Simulation summary

tetragonal carborundum (SiC) in P42/mnm
functional: PBEsol
K0: 206 GPa
experiment: SiC (zinc-blende (B3, 3C), F-43m): bulk modulus 221 GPa (powder, 300 K, in situ synchrotron XRD)

tetragonal Al1 Ir2 Zn1 in P4/mmm
functional: PBEsol
K0: 245 GPa

tetragonal Co8 V1 in I4/mmm
functional: MEAM (force field)
K0: 194 GPa

MgCd2SSe2 in Imm2
functional: PBEsol
K0: 53 GPa